First-principles data

With DFT (LDA), we obtain for Cd3SeTe2 [P3m1] (at 6 GPa) (remark: without LO-TO splitting) a highest-frequency Γ mode without LO–TO splitting of 215 1/cm.

Calculations on rhombohedral ordered RuGe0.75Si0.25 [R3, #146] with PET-MAD-S 1.6+D3(BJ) (machine-learned potential) (remark: without LO-TO splitting) yield a highest-frequency Γ mode without LO–TO splitting of 396 1/cm.

With DFT-PBE, we obtain for tetragonal ordered AlAs0.5P0.5 [P-4m2, #115] (under uniaxial strain of -0.5% in the [110] direction) (remark: without LO-TO splitting) a highest-frequency Γ mode without LO–TO splitting of 404 1/cm.

With DFT-PBEsol, we obtain for TiO2-II [Pbcn, #60] (remark: without LO-TO splitting) a highest-frequency Γ mode without LO–TO splitting of 804 1/cm. Measurements on TiO2 (rutile, P42/mnm) find a highest zone-centre phonon of 826 cm⁻¹ (single crystal, B2g mode).

With DFT-r2SCAN, we obtain for tetragonal tungsten sulfide WS3 [P4/nmm, #129] (remark: doubtful: it relaxed to a cell whose proportions differ from the given one's by over 8%; without LO-TO splitting) a highest-frequency Γ mode without LO–TO splitting of 541 1/cm.

With BLYP, we obtain for hexagonal VK2CS [P-6m2, #187] (remark: without LO-TO splitting) a highest-frequency Γ mode without LO–TO splitting of 478 1/cm.

Calculations on FeAu4 [R-3m] with MACE-MPA-0 (machine-learned potential) (remark: without LO-TO splitting) yield a highest-frequency Γ mode without LO–TO splitting of 191 1/cm.

Calculations on tetragonal Co-Hg-Pb compound CoHgPb4 [I422, #97] with SevenNet-0 (machine-learned potential) (remark: without LO-TO splitting) yield a highest-frequency Γ mode without LO–TO splitting of 154 1/cm.

Calculations on B1 KF ((001) plane strained biaxially by +0.8%) with PBEsol+D3(BJ) (remark: without LO-TO splitting) yield a highest-frequency Γ mode without LO–TO splitting of 211 1/cm. Measurements on unstrained KF (Fm-3m) find a highest zone-centre phonon of 185.8 cm⁻¹.

With DFT-PBEsol, we obtain for a 2D slab of WTeO (remark: without LO-TO splitting) a highest-frequency Γ mode without LO–TO splitting of 605 1/cm.

Calculations on 4H-SiC ((0001) plane strained biaxially by +4.5%) with DFT-PBE (remark: without LO-TO splitting) yield a highest-frequency Γ mode without LO–TO splitting of 859 1/cm. Experimentally, unstrained SiC (3C (zinc blende), F-43m) has a highest zone-centre phonon of 797.5 cm⁻¹ (292 K, FTIR reflectance).

Calculations on pyrite-type GeO2 with rigid-ion Morse (force field) (remark: without LO-TO splitting) yield a highest-frequency Γ mode without LO–TO splitting of 916 1/cm. When GeO2 (rutile, P42/mnm) is measured, the highest zone-centre phonon is 870 cm⁻¹ (single crystal, nonpolarized backscattering Raman).